AmCl3 (P63/m): calculated and measured properties

Formation energy. Measurements give -251 kcal/mol, or -2.72 eV/atom (formation enthalpy, 298 K), -251.3 kcal/mol, or -2.724 eV/atom (formation enthalpy, 298 K), -978 kJ/mol, or -2.534 eV/atom (formation enthalpy, solution calorimetry) and -249.2 kcal/mol, or -2.702 eV/atom (formation enthalpy, 298 K). Calculations give -2.066 eV/atom with PBEsol, -1.907 eV/atom with MS-PBEl, -2.073 eV/atom with MS0 and -2.318 eV/atom with r2SCAN.

Lattice constant c. In the lab it is 4.234 Å (powder, Debye-Scherrer X-ray diffraction), 4.25 Å (hexagonal) and 4.214 Å (hexagonal). Calculations give 4.119 Å with PBEsol.

Density. Measurements give 5.78 g/cm³, 5.87 g/cm³ (hexagonal, 298 K) and 5.76 g/cm³ (X-ray diffraction). Calculations give 6.052 g/cm³ with PBEsol and 5.73 g/cm³ with r2SCAN.

Lattice constant a. In the lab it is 7.382 Å (hexagonal) and 7.39 Å (powder, Debye-Scherrer X-ray diffraction). Calculations give 7.331 Å with PBEsol.

Volume. Measurements give 24.86 Å³/atom (diffraction). Calculations give 25.22 Å³/atom with HSE06, 25.13 Å³/atom with MS0, 25.92 Å³/atom with MS-PBEl, 23.94 Å³/atom with PBEsol, 25.32 Å³/atom with r2SCAN and 23.22 Å³/atom with LDA+U.